DFT results

RbAlS<sub>2</sub> (#15) by r2SCAN -> lattice constant a 7.433 Å, b lattice parameter 11.71 Å, unit-cell edge length c 5.742 Å, density ρ 2.564 g/cm^3, average nearest-neighbor distance ⟨d<sub>NN</sub>⟩ 2.569 Å, lattice angle β of the conventional cell 113.8 degrees
Ba2AgCu (R3m) by r2SCAN -> lattice constant a 4.637 Å, unit-cell edge length c 25.12 Å, density ρ 4.749 g/cm^3, average nearest-neighbor distance ⟨d<sub>NN</sub>⟩ 3.042 Å, min. Ba–1NN distance 3.405 Å, longest center-to-vertex distance in the Ba coordination polyhedron 3.412 Å
Ta3AlC2 (P63/mmc), at 16 GPa by r2SCAN -> lattice constant a 3.030 Å, unit-cell edge length c 18.78 Å, density ρ 13.21 g/cm^3, average nearest-neighbor distance ⟨d<sub>NN</sub>⟩ 2.261 Å, min. C–1NN distance 2.156 Å, longest center-to-vertex distance in the C coordination polyhedron 2.177 Å; vs experiment: Ta3AlC2 (P63/mmc) at ambient pressure: a = 3.09, c = 19.16 Å, density 12.2 g/cm³ (theoretical density from lattice parameters)
ZrAl3 (R-3m) by r2SCAN -> lattice constant a 5.785 Å, unit-cell edge length c 7.046 Å, density ρ 4.200 g/cm^3, average nearest-neighbor distance ⟨d<sub>NN</sub>⟩ 2.882 Å, average nearest-neighbor distance around Zr (CN = 12) 2.887 Å; vs experiment: ZrAl3 (tetragonal, I4/mmm): density 4.1 g/cm³
Zn<sub>4</sub>S<sub>2</sub>SeTe (#82) by r2SCAN -> lattice constant a 5.643 Å, unit-cell edge length c 11.25 Å, density ρ 4.935 g/cm^3, average nearest-neighbor distance ⟨d<sub>NN</sub>⟩ 2.396 Å
Al<sub>4</sub>BAs<sub>3</sub>Sb<sub>2</sub> (#160) by r2SCAN -> lattice constant a 4.051 Å, unit-cell edge length c 50.03 Å, density ρ 4.113 g/cm^3, average nearest-neighbor distance ⟨d<sub>NN</sub>⟩ 2.413 Å, min. As–1NN distance 2.076 Å, longest center-to-vertex distance in the As coordination polyhedron 2.472 Å
ordered MgSe<sub>0.5</sub>Te<sub>0.5</sub> (#166), at 1 GPa by r2SCAN -> lattice constant a 4.014 Å, unit-cell edge length c 19.68 Å, density ρ 4.628 g/cm^3, average nearest-neighbor distance ⟨d<sub>NN</sub>⟩ 2.809 Å, min. Te–1NN distance 2.905 Å, longest center-to-vertex distance in the Te coordination polyhedron 2.905 Å
In5P2As2Sb (R3m) by r2SCAN -> lattice constant a 4.323 Å, unit-cell edge length c 53.10 Å, density ρ 5.260 g/cm^3, average nearest-neighbor distance ⟨d<sub>NN</sub>⟩ 2.615 Å
Ca<sub>3</sub>YAl<sub>8</sub> (#156) by r2SCAN -> lattice constant a 5.645 Å, unit-cell edge length c 9.083 Å, density ρ 2.815 g/cm^3, average nearest-neighbor distance ⟨d<sub>NN</sub>⟩ 2.937 Å
Sb<sub>3</sub>GaSe<sub>2</sub>S<sub>2</sub>Te<sub>2</sub> (#8) by r2SCAN+D3(BJ) -> lattice constant a 19.79 Å, b lattice parameter 4.007 Å, unit-cell edge length c 6.970 Å, density ρ 5.486 g/cm^3, average nearest-neighbor distance ⟨d<sub>NN</sub>⟩ 2.614 Å, lattice angle β of the conventional cell 92.26 degrees
MgCu<sub>2</sub>GeTe<sub>4</sub> (#121), at 8 GPa by r2SCAN -> lattice constant a 5.940 Å, unit-cell edge length c 11.43 Å, density ρ 6.045 g/cm^3, average nearest-neighbor distance ⟨d<sub>NN</sub>⟩ 2.508 Å, min. Ge–1NN distance 2.547 Å, longest center-to-vertex distance in the Ge coordination polyhedron 2.547 Å
tellurium trioxide (TeO<sub>3</sub>) (#167), +1% uniaxial strain along [0001] by r2SCAN -> lattice constant a 4.923 Å, unit-cell edge length c 13.21 Å, density ρ 6.309 g/cm^3, average nearest-neighbor distance ⟨d<sub>NN</sub>⟩ 1.919 Å, min. Te–1NN distance 1.919 Å, longest center-to-vertex distance in the Te coordination polyhedron 1.919 Å; vs experiment: unstrained TeO3 (R-3c): a = 4.908, c = 13.061 Å (diffraction), density 5.07 g/cm³
Zr3S2Se4 (R3) by r2SCAN+D3(BJ) -> lattice constant a 6.489 Å, unit-cell edge length c 18.25 Å, density ρ 4.893 g/cm^3, average nearest-neighbor distance ⟨d<sub>NN</sub>⟩ 2.617 Å, min. Zr–1NN distance 2.560 Å, longest center-to-vertex distance in the Zr coordination polyhedron 2.696 Å
YWN<sub>3</sub> (#6), +1.2% biaxial strain in the (001) plane by r2SCAN -> lattice constant a 4.099 Å, b lattice parameter 3.666 Å, unit-cell edge length c 5.527 Å, density ρ 6.740 g/cm^3, average nearest-neighbor distance ⟨d<sub>NN</sub>⟩ 1.952 Å, min. Y–1NN distance 2.283 Å
CuGaAl (F-43m) by r2SCAN -> lattice constant a 5.718 Å, density ρ 5.694 g/cm^3, average nearest-neighbor distance ⟨d<sub>NN</sub>⟩ 2.476 Å
Mg<sub>3</sub>S<sub>2</sub>Se (#71) by r2SCAN -> lattice constant a 3.733 Å, b lattice parameter 5.291 Å, unit-cell edge length c 11.21 Å, density ρ 3.239 g/cm^3, average nearest-neighbor distance ⟨d<sub>NN</sub>⟩ 2.601 Å
AlGaSe<sub>5</sub> (#82) by r2SCAN -> lattice constant a 7.421 Å, unit-cell edge length c 6.425 Å, density ρ 4.613 g/cm^3, average nearest-neighbor distance ⟨d<sub>NN</sub>⟩ 2.458 Å, min. Al–1NN distance 2.420 Å, longest center-to-vertex distance in the Al coordination polyhedron 2.420 Å
yttrium disilicide (YSi<sub>2</sub>) (#70) by r2SCAN -> lattice constant a 5.631 Å, b lattice parameter 5.633 Å, unit-cell edge length c 14.50 Å, density ρ 4.190 g/cm^3, average nearest-neighbor distance ⟨d<sub>NN</sub>⟩ 2.581 Å, average nearest-neighbor distance around Si (CN = 3) 2.359 Å; vs experiment: YSi2 (phase not stated): density 4.39 g/cm³
diamond (carbon), -1.2% uniaxial strain along [111] by r2SCAN -> lattice constant a 3.547 Å, density ρ 3.574 g/cm^3, average nearest-neighbor distance ⟨d<sub>NN</sub>⟩ 1.524 Å, min. C–1NN distance 1.524 Å, longest center-to-vertex distance in the C coordination polyhedron 1.540 Å, average lateral strain 0.058 %; vs experiment: unstrained C (diamond, Fd-3m): a = 3.57 Å (experimental reference value), density 3.51 g/cm³ (type IIa)
ScRhPtAu (#47) by r2SCAN -> lattice constant a 3.894 Å, b lattice parameter 4.032 Å, unit-cell edge length c 4.068 Å, density ρ 14.04 g/cm^3, average nearest-neighbor distance ⟨d<sub>NN</sub>⟩ 2.803 Å
Ta<sub>3</sub>Te<sub>2</sub> (#139) by r2SCAN+D3(BJ) -> lattice constant a 3.471 Å, unit-cell edge length c 18.38 Å, density ρ 11.97 g/cm^3, average nearest-neighbor distance ⟨d<sub>NN</sub>⟩ 2.875 Å, average nearest-neighbor distance around Te (CN = 5) 2.910 Å
Sn5S2Se2Te (R3m), +1.2% biaxial strain in the (10-10) plane by r2SCAN -> lattice constant a 4.213 Å, unit-cell edge length c 54.30 Å, density ρ 5.572 g/cm^3, average nearest-neighbor distance ⟨d<sub>NN</sub>⟩ 2.834 Å, min. Sn–1NN distance 2.742 Å, longest center-to-vertex distance in the Sn coordination polyhedron 3.381 Å
In<sub>2</sub>GaP<sub>2</sub>As (#119), +3% biaxial strain in the (001) plane by r2SCAN -> lattice constant a 4.228 Å, unit-cell edge length c 17.01 Å, density ρ 4.763 g/cm^3, average nearest-neighbor distance ⟨d<sub>NN</sub>⟩ 2.519 Å, min. P–1NN distance 2.448 Å, longest center-to-vertex distance in the P coordination polyhedron 2.571 Å
SrRhZn (#187) by r2SCAN -> lattice constant a 4.256 Å, unit-cell edge length c 4.406 Å, density ρ 6.147 g/cm^3, average nearest-neighbor distance ⟨d<sub>NN</sub>⟩ 2.738 Å